Simulation summary

| Compound | Space group | experiment | Method | Volume [Å³ per atom] |
|---|---|---|---|---|
| C5Hf4Ta | R-3m | - | GGA-PBEsol | 11.9 |
| AcBi8O48Sc7Sr16 | P-1 | - | r²SCAN | 14.2 |
| zinc orthosilicate phase II | - | Zn2SiO4 (R-3): volume = 12.52 Å³/atom (diffraction) | r²SCAN | 11.3 |
| VFeBi | F-43m | - | r²SCAN | 19.2 |